DFT results

Q: What does r2SCAN give for SiSn (I-4m2)?
A: The volume is 21.6 Å^3/atom.

Task: estimate the PBEsol result for ZnIn2Se4 (No. 39).
Answer: volume 26.3 Å^3/atom
In the lab, ZnIn2Se4 (I-4) shows a volume of 26.60 Å³/atom (diffraction).

Task: estimate the PBEsol result for BiAsPI (No. 156) (external pressure of 2 GPa).
Answer: volume 25.1 Å^3/atom

Q: What does PBE give for ErFeSn (P-62m)?
A: The volume is 20.2 Å^3/atom.

Q: What does LDA give for MgZnF4 (No. 65) ((001) in-plane biaxial strain of -2.25%)?
A: The volume is 10.5 Å^3/atom.

Task: estimate the r2SCAN result for Al2AsBi (No. 160).
Answer: volume 27.3 Å^3/atom

Task: estimate the PET-OMat-S+D3(BJ) (machine-learned potential) result for InGaSSe (No. 156) ((0001) in-plane biaxial strain of +4.5%).
Answer: volume 26.9 Å^3/atom

Q: What does GFN1-xTB (tight binding) give for fcc Pd?
A: The volume is 15.8 Å^3/atom.
Measurements on it find a volume of 14.71 Å³/atom (diffraction).

Q: What does r2SCAN give for scheelite-type CaMoO4 (I41/a)?
A: The volume is 13.0 Å^3/atom.
In the lab, it shows a volume of 12.99 Å³/atom (298 K, diffraction).

Task: estimate the GFN1-xTB (tight binding) result for Si7C6Ge (No. 160) (external pressure of 1.5 GPa).
Answer: volume 12.9 Å^3/atom

Task: estimate the RPBE result for Sc2O3 (No. 167).
Answer: volume 12.2 Å^3/atom
As measured, Sc2O3 (Ia-3) has a volume of 11.92 Å³/atom (diffraction).

Task: estimate the PBEsol result for C15 CaPd2.
Answer: volume 18.3 Å^3/atom

Task: estimate the r2SCAN result for Ce3ZrO8 (P4/mmm).
Answer: volume 12.8 Å^3/atom

Task: estimate the PBE result for TiCr2Ge6 (C222) (-1.5% biaxial strain in the (001) plane).
Answer: volume 14.5 Å^3/atom

Task: estimate the PBE result for Lu4MnGa12 (No. 229).
Answer: volume 18.3 Å^3/atom

Q: What does r2SCAN give for B1 GaN (uniaxially strained by +0.8% along [111])?
A: The volume is 9.5 Å^3/atom.
In experiments on unstrained GaN (P63mc), the volume is 11.52 Å³/atom (diffraction).

Q: What does PBE+D3(BJ) give for LaLiH2F2 (R3m)?
A: The volume is 12.0 Å^3/atom.

Task: estimate the SevenNet-l3i5 (machine-learned potential) result for WC-type NbN (P-6m2).
Answer: volume 11.1 Å^3/atom
Measurements on NbN (P-6m2) find a volume of 10.44 Å³/atom (diffraction).

Q: What does PBE give for Ni2ZnGa (No. 25)?
A: The volume is 12.3 Å^3/atom.

Task: estimate the r2SCAN result for PbAl2HfO6 (P4/mmm) (at 4 GPa).
Answer: volume 9.9 Å^3/atom

Task: estimate the SevenNet-l3i5 (machine-learned potential) result for MgCuZn2O4 (P3m1).
Answer: volume 12.2 Å^3/atom

Task: estimate the PET-MAD-S 1.6 (machine-learned potential) result for GeSiO4 (No. 44) (external pressure of 2.5 GPa).
Answer: volume 17.5 Å^3/atom

Task: estimate the PET-MAD-S 1.6 (machine-learned potential) result for TaMo2WAs6 (No. 8) (uniaxially strained by -1.5% along [010]).
Answer: volume 18.0 Å^3/atom

Task: estimate the r2SCAN result for rock-salt VN.
Answer: volume 8.7 Å^3/atom
When VN (Fm-3m) is measured, the volume is 8.77 Å³/atom (diffraction).

Task: estimate the PBEsol result for InVCSn (P3m1) (at 0.5 GPa).
Answer: volume 19.3 Å^3/atom

Q: What does r2SCAN give for Pd4SiGe3 (No. 6) (external pressure of 5 GPa)?
A: The volume is 15.3 Å^3/atom.

Q: What does PET-OMAD-S (machine-learned potential) give for Ta3NbC4 (No. 12)?
A: The volume is 11.0 Å^3/atom.

Task: estimate the PBEsol result for Ge3Si3N8 (No. 5) ((001) in-plane biaxial strain of +1.5%).
Answer: volume 10.6 Å^3/atom

Q: What does PET-OMat-S (machine-learned potential) give for Ba2SnTiO6 (No. 123) ((110) in-plane biaxial strain of +1%)?
A: The volume is 14.1 Å^3/atom.

Task: estimate the PBEsol result for Hg4SeTe3 (No. 160).
Answer: volume 33.2 Å^3/atom

Task: estimate the SevenNet-0+D3(BJ) (machine-learned potential) result for wurtzite CdSe (P63mc) (-0.75% biaxial strain in the (0001) plane).
Answer: volume 28.6 Å^3/atom
In experiments on unstrained CdSe (P63mc), the volume is 28.05 Å³/atom (diffraction).

Task: estimate the PBEsol result for SiC (No. 8) (uniaxially strained by +1.6% along [010]).
Answer: volume 10.9 Å^3/atom
As measured, unstrained SiC (R3m) has a volume of 10.33 Å³/atom (diffraction).